In the lab, HfAl3 (I4/mmm) shows a = 3.89 Å (TiAl3 type (DO22), high-temperature form) and a density of 6.31 g/cm³ (X-ray).
Q: What does DFT-r2SCAN give for D023 hafnium trialuminide?
A: The unit-cell edge length a is 3.979 angstrom, the c lattice constant is 17.00 angstrom, the crystallographic density Dx is 6.402 g cm⁻³, the average distance from each atom to its closest neighbor is 2.814 angstrom and the Hf–neighbour distance averaged over the 12 closest atoms is 2.880 angstrom.

In the lab, LiCoO2 (R-3m) shows a = 2.817, c = 14.045 Å (layered rhombohedral) and a density of 5.1 g/cm³ (α-NaFeO2 type, theoretical (X-ray) density).
Q: What does DFT-PBEsol give for layered LiCoO2 in R-3m?
A: The unit-cell edge length a is 2.815 angstrom, the c lattice constant is 13.80 angstrom, the crystallographic density Dx is 5.149 g cm⁻³, the average distance from each atom to its closest neighbor is 1.951 angstrom and the shortest interatomic distance is 1.908 angstrom.

Q: What does DFT-PBEsol give for Zn substituting for Co (ZnCo) in NiPdCo in P-3m1 (with 25% zinc)?
A: The unit-cell edge length a is 2.609 angstrom, the c lattice constant is 12.40 angstrom, the mean dopant–neighbour distance over the 12 closest atoms is 2.591 angstrom and the change in cell volume per atom is 1.596 %.

Q: What does DFT-PBEsol give for AlGaAs2 in Cm?
A: The unit-cell edge length a is 13.34 angstrom, the unit-cell parameter b is 4.024 angstrom, the c lattice constant is 6.962 angstrom, the crystallographic density Dx is 4.450 g cm⁻³, the average distance from each atom to its closest neighbor is 2.461 angstrom and the lattice angle β of the conventional cell is 100.1 deg.

Task: estimate the DFT-PBE result for NbC in P63/mmc.
Answer: unit-cell edge length a 3.118 angstrom and c lattice constant 5.346 angstrom

Task: estimate the PBE+D3(BJ) result for Br substituting for Se (BrSe) (next to 6 Sb) in BiSb3Se3Te3 in Cm (1 out of 9).
Answer: unit-cell edge length a 7.406 angstrom, unit-cell parameter b 4.216 angstrom, c lattice constant 19.09 angstrom, mean dopant–neighbour distance over the 6 closest atoms 3.139 angstrom and change in cell volume per atom 1.262 %

Q: What does DFT-r2SCAN give for Ga substituting for Si (GaSi) in manganese silicon nitride in Pna21 (1 out of 8)?
A: The unit-cell edge length a is 5.286 angstrom, the unit-cell parameter b is 6.473 angstrom, the c lattice constant is 5.047 angstrom, the mean dopant–neighbour distance over the 4 closest atoms is 1.915 angstrom and the change in cell volume per atom is 0.847 %.

Task: estimate the DFT (LDA) result for Ag substituting for Ni in TiCoNiSi6 in Cm (1 in 4).
Answer: unit-cell edge length a 5.102 angstrom, unit-cell parameter b 5.103 angstrom, c lattice constant 9.925 angstrom, mean dopant–neighbour distance over the 8 closest atoms 2.484 angstrom and change in cell volume per atom 2.113 %

Task: estimate the DFT-PBEsol result for NbWSi4 in I41/amd.
Answer: unit-cell edge length a 4.568 angstrom, c lattice constant 15.96 angstrom, crystallographic density Dx 7.759 g cm⁻³, average distance from each atom to its closest neighbor 2.642 angstrom and shortest interatomic distance 2.641 angstrom

Task: estimate the DFT-PBEsol result for Co2MoTa in Pmmm.
Answer: unit-cell edge length a 2.692 angstrom, unit-cell parameter b 3.623 angstrom, c lattice constant 5.356 angstrom, crystallographic density Dx 12.55 g cm⁻³, average distance from each atom to its closest neighbor 2.603 angstrom and shortest interatomic distance 2.583 angstrom

Q: What does DFT-PBEsol give for BaSrNBr in R3m?
A: The unit-cell edge length a is 3.974 angstrom and the c lattice constant is 22.77 angstrom.

Task: estimate the PBE+D3(BJ) result for CrMn2O6 in Cmce.
Answer: unit-cell edge length a 8.655 angstrom, unit-cell parameter b 4.982 angstrom, c lattice constant 9.160 angstrom, crystallographic density Dx 4.336 g cm⁻³, average distance from each atom to its closest neighbor 1.913 angstrom and mean layer spacing 4.580 angstrom

Task: estimate the DFT-PBE result for LiNaC2 in C2.
Answer: unit-cell edge length a 6.532 angstrom, unit-cell parameter b 6.174 angstrom and c lattice constant 9.541 angstrom

Task: estimate the DFT-PBE result for Ge substituting for Ga in PtGa2 in I4/mmm (under -0.8% of biaxial strain in the (001) plane, 1 in 16).
Answer: unit-cell edge length a 4.215 angstrom, c lattice constant 6.116 angstrom, mean dopant–neighbour distance over the 4 closest atoms 2.592 angstrom and change in cell volume per atom 0.443 %

Q: What does DFT-PBE give for vanadium substituting for Zn in Zn2HgMgTe4 in P-4m2 (1 out of 8)?
A: The unit-cell edge length a is 4.520 angstrom, the c lattice constant is 12.79 angstrom, the mean dopant–neighbour distance over the 4 closest atoms is 2.704 angstrom and the change in cell volume per atom is 0.498 %.

Task: estimate the DFT-PBE result for O substituting for N (ON) (site 2 of 6) in Nb2ZrHf3N6 in P3m1 (1 out of 18).
Answer: unit-cell edge length a 3.196 angstrom, c lattice constant 15.57 angstrom, mean dopant–neighbour distance over the 6 closest atoms 2.350 angstrom and change in cell volume per atom 0.296 %

As measured, Sb2AsS2 (C2/m) has a density of 5.21 g/cm³ (pääkkönenite, calculated from X-ray cell).
Q: What does DFT-PBEsol give for Sb2AsS2 in C2/m?
A: The unit-cell edge length a is 10.63 angstrom, the unit-cell parameter b is 3.957 angstrom, the c lattice constant is 12.14 angstrom, the crystallographic density Dx is 5.468 g cm⁻³, the average distance from each atom to its closest neighbor is 2.486 angstrom and the lattice angle β of the conventional cell is 114.4 deg.

Task: estimate the DFT-PBEsol result for S substituting for Se (SSe) (3-fold site) in Chevrel-phase InMo6Se8 in R-3 (1 out of 16).
Answer: unit-cell edge length a 9.418 angstrom, c lattice constant 11.82 angstrom, mean dopant–neighbour distance over the 3 closest atoms 2.374 angstrom and change in cell volume per atom -0.798 %

Q: What does PBE+D3(BJ) give for Br substituting for Se (BrSe) (6-fold site) in laitakarite (Bi4Se3) in R-3m (doped at 1 in 12, biaxially strained by +0.8% in the (0001) plane)?
A: The unit-cell edge length a is 4.310 angstrom, the c lattice constant is 39.26 angstrom, the mean dopant–neighbour distance over the 6 closest atoms is 3.189 angstrom and the change in cell volume per atom is 0.433 %.

Q: What does DFT-PBEsol give for As substituting for Pb in PbGe3 in P-4m2 (1 in 8)?
A: The unit-cell edge length a is 4.206 angstrom, the c lattice constant is 6.024 angstrom, the mean dopant–neighbour distance over the 4 closest atoms is 2.529 angstrom and the change in cell volume per atom is -1.178 %.

Q: What does DFT-PBEsol give for Zr substituting for Ta in L12 TaCo3 in Pm-3m (1 in 8)?
A: The unit-cell edge length a is 3.598 angstrom, the mean dopant–neighbour distance over the 12 closest atoms is 2.580 angstrom and the change in cell volume per atom is 0.739 %.

Task: estimate the DFT-PBEsol result for Te substituting for Sb in KNa4CuSb2 in R-3m (1 in 8).
Answer: unit-cell edge length a 5.296 angstrom, c lattice constant 27.82 angstrom, mean separation between the doped site and its nearest neighbour (NN) 2.460 angstrom and change in cell volume per atom 0.903 %

Q: What does DFT-PBEsol give for FeCo in Cmmm?
A: The unit-cell edge length a is 2.783 angstrom, the unit-cell parameter b is 3.984 angstrom and the c lattice constant is 3.944 angstrom.

Q: What does DFT-PBEsol give for Sb substituting for S (SbS) in Al2CS in R3m (1 out of 7)?
A: The unit-cell edge length a is 3.461 angstrom, the c lattice constant is 18.40 angstrom, the mean dopant–neighbour distance over the 4 closest atoms is 2.543 angstrom and the change in cell volume per atom is 3.349 %.

Measurements on Bi2Ca4O (I4/mmm) find a = 4.719 Å.
Q: What does DFT-PBEsol give for anti-Ruddlesden–Popper Bi2Ca4O?
A: The unit-cell edge length a is 4.695 angstrom, the c lattice constant is 16.35 angstrom, the crystallographic density Dx is 5.474 g cm⁻³, the average distance from each atom to its closest neighbor is 2.684 angstrom and the shortest interatomic distance is 2.348 angstrom.

Q: What does DFT-PBE give for Rb4IrAuC4 in P-3m1?
A: The unit-cell edge length a is 5.515 angstrom, the c lattice constant is 10.53 angstrom, the crystallographic density Dx is 4.663 g cm⁻³, the average distance from each atom to its closest neighbor is 2.202 angstrom and the shortest interatomic distance is 1.280 angstrom.

Q: What does DFT-PBE give for Ru7CoGe4Si4 in P1 (dopants on mutually distant sites)?
A: The unit-cell edge length a is 8.233 angstrom, the unit-cell parameter b is 8.261 angstrom, the c lattice constant is 8.344 angstrom and the minimum Co–Co separation is 4.433 angstrom.

Task: estimate the r2SCAN+D3(BJ) result for Bi substituting for Nb (BiNb) (next to 2 S and 4 Se) in NbSSe in Pm (with 8.33% bismuth).
Answer: unit-cell edge length a 5.983 angstrom, unit-cell parameter b 3.435 angstrom, c lattice constant 6.583 angstrom, mean dopant–neighbour distance over the 6 closest atoms 2.802 angstrom and change in cell volume per atom 2.853 %

Task: estimate the PBE+D3(BJ) result for Sb substituting for Te (SbTe) in Hf2SSe2Te in P3m1 (1 out of 4).
Answer: unit-cell edge length a 3.582 angstrom, c lattice constant 12.81 angstrom, mean dopant–neighbour distance over the 3 closest atoms 3.071 angstrom and change in cell volume per atom -1.415 %

Q: What does DFT-PBEsol give for Al3GaZn2O8 in R-3m?
A: The unit-cell edge length a is 5.751 angstrom and the c lattice constant is 14.24 angstrom.

Q: What does DFT-PBE give for Ti substituting for Hf in HfO2 in P42/nmc (1 in 8)?
A: The unit-cell edge length a is 3.611 angstrom, the c lattice constant is 5.108 angstrom, the mean dopant–neighbour distance over the 4 closest atoms is 1.889 angstrom and the change in cell volume per atom is -2.084 %.

Q: What does DFT-PBEsol give for Si substituting for Al (SiAl) (4-fold site) in Al2CTe in R3m (1 out of 32)?
A: The unit-cell edge length a is 3.621 angstrom, the c lattice constant is 19.95 angstrom, the mean separation between the doped site and its nearest neighbour (NN) is 1.821 angstrom and the change in cell volume per atom is 0.001 %.